DFT results

Q: What does r2SCAN+D3(BJ) give for C<sub>6</sub>N<sub>12</sub>O<sub>16</sub> in P2<sub>1</sub>/c, no. 14 (at 3 GPa)?
A: The volume is 10.3 Å³/atom.
Measurements on C6N12O16 (P21/c) at ambient pressure find a volume of 12.14 Å³/atom (298 K, diffraction).

Q: What does rev-vdW-DF2 give for strontium indium oxide (SrIn<sub>2</sub>O<sub>4</sub>) in C2/m, no. 12 (on the lattice of SrBi2O4)?
A: The hole mass (harmonic mean over directions) is 2.162 m_e.

Q: What does HSE06 give for intermetallic AlGaSnBi<sub>2</sub> in P4/nmm, no. 129?
A: The density of states within about 0.4 eV of the Fermi level is 0.438 states/eV per atom.

Task: estimate the PET-OMAD-S (machine-learned potential) result for lanthanum scandium indium oxide (La<sub>2</sub>ScInO<sub>6</sub>) in P2<sub>1</sub>/c, no. 14 (at 9 GPa).
Answer: volume 13.0 Å³/atom

Q: What does r2SCAN give for intermetallic Ir<sub>3</sub>PtCu<sub>2</sub>Al<sub>10</sub> in Amm2, no. 38?
A: The density is 8.664 g/cm³, the mean distance to the nearest neighbour is 2.557 Å, the lattice constant a is 5.794 Å, the lattice constant b is 7.035 Å, the lattice constant c is 10.99 Å and the mean distance from the Ir site to its 12 nearest neighbours is 2.708 Å.

Q: What does HSE06 give for BaMg2Si2O7 in C2/c (+1.5% biaxial strain in the (001) plane) (remark: without LO-TO splitting)?
A: The highest zone-center phonon frequency is 1053 cm-1.

Q: What does HSE06 give for lanthanum zinc palladium nitride (La<sub>4</sub>ZnPdN<sub>4</sub>) in Cmmm, no. 65?
A: The theoretical band gap is 0.00 eV.

Task: estimate the r2SCAN result for Sr2ZrAu3Sb4 in P-4m2.
Answer: density of states within about 0.2 eV of the Fermi level 0.451 states/eV per atom

Task: estimate the r2SCAN+D3(BJ) result for TaMn2S6 in C2/m (spins alternating (010) planes).
Answer: volume 19.0 Å³/atom

Q: What does HSE06 give for K<sub>2</sub>TeBr<sub>4</sub>I<sub>2</sub> in C2/m, no. 12 (-1% biaxial strain in the (010) plane)?
A: The mean electron effective mass is 0.62 m_e.

Task: estimate the LDA result for Zr<sub>5</sub>Se<sub>6</sub>Te<sub>4</sub> in P-3m1, no. 164 (-0.5% biaxial strain in the (0001) plane).
Answer: density of states within about 0.4 eV of the Fermi level 0.282 states/eV per atom

Q: What does LAK give for La6O6SeS2 in P-31m (remark: doubtful: it includes the strain energy of another functional's geometry)?
A: The formation energy is -3.53 eV/atom.

Q: What does r2SCAN+D3(BJ)-ATM give for LuSF in R-3m, no. 166?
A: The hole mass (harmonic mean over directions) is 0.546 m_e.

Q: What does r2SCAN+D3(BJ) give for C<sub>5</sub>H<sub>8</sub>F<sub>4</sub>N<sub>2</sub>O in C2/c, no. 15 (+1.5% biaxial strain in the (001) plane)?
A: The theoretical smallest direct gap is 4.895 eV.

Task: estimate the PBEsol+DMFT result for KMnAs in P4/nmm (on the lattice of BaMnAs).
Answer: largest lasting moment of a d shell in the paramagnet 2.829 μB and largest instantaneous moment of a d shell 3.185 μB

Q: What does PBEsol give for Mg<sub>2</sub>As<sub>2</sub>O<sub>7</sub> in P-1, no. 2 (on the lattice of Mg2V2O7)?
A: The mean electron effective mass is 0.42 m_e.

Q: What does SOGGA11 give for VGeO<sub>4</sub> in Cmmm, no. 65?
A: The density of states within about 0.4 eV of the Fermi level is 0.457 states/eV per atom, the spin polarisation near the Fermi level is 71.67 % and the largest spin moment on one atom is 0.861 μB.

Task: estimate the rev-vdW-DF2 result for Sn3S4Te2 in P3m1.
Answer: volume 25.8 Å³/atom

Task: estimate the HSE06 result for intermetallic Mo<sub>2</sub>NiPt in Pmm2, no. 25 (at 6 GPa).
Answer: volume 13.7 Å³/atom

Q: What does PBEsol give for ruthenium cobalt nickel silicide (RuCo<sub>2</sub>Ni<sub>2</sub>Si<sub>10</sub>) in R3m, no. 160 (-1.2% biaxial strain in the (0001) plane)?
A: The density of states within about 0.4 eV of the Fermi level is 0.267 states/eV per atom, the energy relative to the unstrained cell is 3.948 meV/atom and the mean in-plane stress, positive in tension is -4.219 GPa.

Task: estimate the MACE-MPA-0+D3(BJ) (machine-learned potential) result for Ga<sub>4</sub>Se<sub>3</sub>S in P6<sub>3</sub>mc, no. 186 (-2.4% uniaxial strain along [1-100]).
Answer: energy relative to the unstrained cell 3.902 meV/atom and uniaxial stress, positive in tension -2.193 GPa

Task: estimate the HSE06 result for strontium lead oxide (SrPbO<sub>3</sub>) in I4/mcm, no. 140.
Answer: mean electron effective mass 0.24 m_e

Task: estimate the r2SCAN result for chromium tungsten boride (Cr<sub>3</sub>WB<sub>4</sub>) in Pc, no. 7 (-1.2% biaxial strain in the (001) plane).
Answer: volume 8.7 Å³/atom

Task: estimate the r2SCAN result for intermetallic RhPt<sub>2</sub>Cu<sub>4</sub>Ni in I4/mmm, no. 139 (-0.5% biaxial strain in the (001) plane).
Answer: density of states within about 0.2 eV of the Fermi level 1.278 states/eV per atom, energy relative to the unstrained cell 0.277 meV/atom and mean in-plane stress, positive in tension -0.825 GPa